Simulation summary

V4O5F7 in P1, triclinic
functional: hybrid DFT (HSE06)
theoretical least direct gap: 2.84 eV

mullite-type Bi2Ga4O9
functional: hybrid DFT (HSE06)
theoretical least direct gap: 4.28 eV
theoretical band gap with spin-orbit coupling: 4.08 eV
theoretical least direct gap with spin-orbit coupling: 4.13 eV
experiment: band gap = 2.75 eV (powder)

Sr2NiRuO6 in I4/m, tetragonal
functional: hybrid DFT (HSE06)
theoretical least direct gap: 0.62 eV

C6H14ClGdN10O7 in P-1, triclinic
functional: hybrid DFT (HSE06)
theoretical least direct gap: 5.46 eV

FeVO4 (iron vanadate) in C2/m, monoclinic
functional: hybrid DFT (HSE06)
theoretical least direct gap: 3.05 eV
experiment: FeVO4 (phase I, P-1): band gap = 2.1 eV

FrNb(AsO4)2 in C2/m, monoclinic
functional: hybrid DFT (HSE06)
theoretical least direct gap: 4.23 eV
theoretical band gap with spin-orbit coupling: 4.18 eV
theoretical least direct gap with spin-orbit coupling: 4.18 eV

C2H10F7N2Ta in C2/c
functional: hybrid DFT (HSE06)
theoretical least direct gap: 7.69 eV
theoretical band gap with spin-orbit coupling: 7.54 eV
theoretical least direct gap with spin-orbit coupling: 7.58 eV

Ba6Y2PtRu3O18 in P3m1
functional: hybrid DFT (HSE06)
theoretical least direct gap: 1.45 eV

KTlIn2I8 in I-4m2, tetragonal
functional: r2SCAN+rVV10
theoretical least direct gap: 2.70 eV
theoretical band gap with spin-orbit coupling: 2.30 eV

CaLaFeTaO6 in Pc
functional: r2SCAN+U
theoretical least direct gap: 2.58 eV
theoretical band gap with spin-orbit coupling: 2.47 eV

K2NdAcTe4 in P2/m, monoclinic
functional: hybrid DFT (HSE06)
remark: 4f levels left out
theoretical least direct gap: 2.17 eV
theoretical band gap with spin-orbit coupling: 1.86 eV
theoretical least direct gap with spin-orbit coupling: 1.88 eV

Na2NiZr(P2O7)2 in P1, triclinic
functional: hybrid DFT (HSE06)
theoretical least direct gap: 5.61 eV